formula & space group & case & functional & calculated band gap Eg [eV] & experimental value \\
\hline
TiTa2W2Cr & C2/m & +2.4% [100] uniaxial strain & r2SCAN+rVV10 & 0.00 & - \\
ZrSeTe & - & nanosheet, -3% equibiaxial in-plane strain & DFT (r2SCAN) & 0.00 & - \\
ilmenite-type LiTaO3 & R-3 & - & DFT (PBE) & 4.41 & LiTaO3 (R3c): band gap = 4.8 eV \\
lithium indium oxide & R-3m & +1.5% [0001] uniaxial strain & DFT (PBEsol) & 2.34 & LiInO2 (I41/amd): optical gap = 4.0 eV (from a Tauc plot, at an unstated temperature, by diffuse reflectance, on a powder) \\
Ti3SiO8 & C2/m & lattice parameters set to Sn3SiO8 values & DFT (PBEsol) & 1.28 & - \\
zinc-blende boron phosphide & F-43m & - & GW (G0W0 from PBEsol) & 1.93 & band gap = 2.0 eV (adamantine, 300 K) \\
willemite-II silicon nitride & - & +1.2% [111] uniaxial strain & DFT (PBE) & 3.96 & unstrained Si3N4 (amorphous): band gap = 5.0 eV (stoichiometric) \\
Li2VBiO6 & R3 & - & B3LYP & 2.78 & - \\